DFT results

Ge₁₃SiC₂ in Cm, uniaxial strain ε = -3% along [001] by HISS (remark: doubtful: the k-points may have missed a band edge, or a crossing of bands) -> calculated min. direct gap 0.225 eV
Ta₄Ti₃ intermetallic in P6/mmm by HSE06 hybrid DFT (remark: without LO-TO splitting) -> highest phonon wavenumber at q = 0 (without LO–TO splitting) 384 1/cm
TiMo₃S₂Te₆ in P3m1, P = 1.5 GPa by HSE06 hybrid DFT -> calculated VBM–CBM gap 0.00 eV
CoAl4Ni2Cu in P4mm by r2SCAN meta-GGA -> V/N 11.9 Å³ per atom
BaAg2GeSSe3 in Cm, -0.75% uniaxial strain along [100] by HSE06 hybrid DFT -> calculated min. direct gap 1.674 eV, total energy per atom referenced to zero strain 0.085 meV/atom, uniaxial stress (+ tensile, − compressive) -0.171 GPa
In6TaVO8 in Pmm2, +0.8% biaxial strain in the (001) plane by r2SCAN meta-GGA -> total energy per atom referenced to zero strain 0.399 meV/atom, avg. in-plane stress (+ = tension) 0.483 GPa
lanthanum niobium oxide (La₅Nb₂O₁₂) in C2/m, ε = +2.25% along [100], all other strain components zero by optPBE-vdW -> electronic DOS in a window of about ±0.4 eV centered on the Fermi energy 0.113 states/eV per atom
lithium niobate-type ZnGeO₃ by r2SCAN meta-GGA -> unit-cell parameter a 5.026 angstrom, c 13.07 angstrom, ρ 6.483 g cm⁻³, average nearest-neighbour interatomic distance 1.897 angstrom
molybdenum nickel boride (MoNiB₂) in Pnma by r2SCAN meta-GGA -> V/N 9.2 Å³ per atom
SiCl3 in R-3, -2.4% biaxial strain in the (0001) plane by HSE06+D3 -> calculated VBM–CBM gap 6.39 eV
Sr2PbB3P3O15 in C2 by GGA-PBEsol (remark: doubtful) -> hole effective mass (harmonic mean over directions) 1.625 mₑ
Cs2Ag3I2Br3 in C2/m by r2SCAN meta-GGA -> m_e* 0.32 mₑ
zinc scandium aluminum oxide (Zn₂Sc₃AlO₈) in R3̄m, lattice fixed to that of Zn₂Ga₃AlO₈ by DFT-LDA -> m_e* 0.51 mₑ
potassium sulfide (K₂S₃) in Cmc2₁, ε = +2.4% along [100], all other strain components zero by GGA-PBEsol -> total energy per atom referenced to zero strain 1.605 meV/atom, uniaxial stress (+ tensile, − compressive) 0.890 GPa
RuCo₂CuRh₂Al₆ in Pmm2 by TM (remark: doubtful: it includes the strain energy of another functional's geometry) -> formation energy per atom -0.71 eV/atom
Al₂Ru intermetallic in P4/mmm by WC -> calculated VBM–CBM gap 0.00 eV; vs measured: Al2Ru (Fddd): band gap 0.3 eV (polycrystal, 95% dense, Arrhenius fit of resistivity above 500 K)
manganese tungsten phosphide (MnWP₂) in P6₃/mmc by PET-OMat-S (machine-learned potential) -> shear modulus (VRH average) 112.2 GPa, aggregate Young's modulus Y (VRH) 274.5 GPa, second-order elastic constant C11 241.2 GPa, second-order elastic constant C12 76.94 GPa, second-order elastic constant C13 137.7 GPa, second-order elastic constant C33 377.7 GPa
Mg₂GdAg intermetallic in I4/mmm by vdW-DF2 -> net magnetization 0.00 μB/atom
FeNi6Sb in P4/mmm by r2SCAN meta-GGA (remark: doubtful: it includes the strain energy of another functional's geometry) -> formation energy per atom -0.10 eV/atom
CoAg₃Sn₄ intermetallic in P3̄m1 by GGA-PBEsol -> calculated VBM–CBM gap 0.00 eV
B2 RhFe in Pm-3m, on the lattice of RhGa by PBEsol+DMFT -> largest paramagnetic-state d-shell local moment at long times 2.840 μ_B, largest instantaneous d-shell moment m_inst 2.997 μ_B
2H-NbSe₂ in P6₃/mmc, uniaxial strain ε = +3% along [11̄00] by HISS -> calculated VBM–CBM gap 0.00 eV; vs measured: unstrained NbSe2 (P63/mmc): band gap 0 eV (a metal, no gap)
H-type La₂Si₂O₇ in P1̄, uniaxial strain ε = -0.8% along [010] by GGA-PBEsol -> min. optical phonon freq. at Γ (imag. as negative) 49.07 1/cm, mean high-frequency relative permittivity 3.772, mean long-wavelength refractive index 1.942; vs measured: unstrained La2Si2O7 (phase not stated): refractive index 1.762 (at 589 nm, greatest principal value)
η2-AlCu by r2SCAN meta-GGA -> electronic DOS in a window of about ±0.2 eV centered on the Fermi energy 0.196 states/eV per atom
Mg₄Sn₃ intermetallic in Immm, P = 0.5 GPa by DFT-LDA -> electronic DOS in a window of about ±0.2 eV centered on the Fermi energy 0.371 states/eV per atom
MgHfZnCd intermetallic in Cm by PET-OMAD-S (machine-learned potential) -> bulk modulus K 82 GPa
lead hafnium niobium selenide (Pb₂HfNbSe₆) in P4/mmm by vdW-DF (remark: doubtful: it includes the strain energy of another functional's geometry) -> formation energy per atom -0.56 eV/atom
MnNi6Zn in P-6m2, -3.6% uniaxial strain along [1-100], other dimensions held by r2SCAN meta-GGA -> electronic DOS in a window of about ±0.2 eV centered on the Fermi energy 0.653 states/eV per atom, spin polarization near the Fermi level -47.37 %, largest local spin magnetic moment μ_spin 3.566 μ_B, uniaxial stress (+ tensile, − compressive) -11.77 GPa
LaErAg2Si2 in P-3m1 by HSE06 hybrid DFT -> electronic DOS in a window of about ±0.2 eV centered on the Fermi energy 0.205 states/eV per atom, spin polarization near the Fermi level 18.40 %, largest local spin magnetic moment μ_spin 3.034 μ_B
In3Ga2As3Sb2 in I-4m2, -2.4% uniaxial strain along [100], other dimensions held by r2SCAN meta-GGA -> average nearest-neighbour interatomic distance 2.592 angstrom, shortest Ga nearest-neighbour distance 2.508 angstrom, longest Ga bond length in the first coordination shell 2.631 angstrom
HfZrGe₂O₈ in P4̄2m by GGA-PBEsol -> formation energy per atom -2.45 eV/atom
Mo₄SSe₃Te₄ in Cm, sheared by +2.4% between the [010] and [100] axes by rev-vdW-DF2 -> m_e* 0.59 mₑ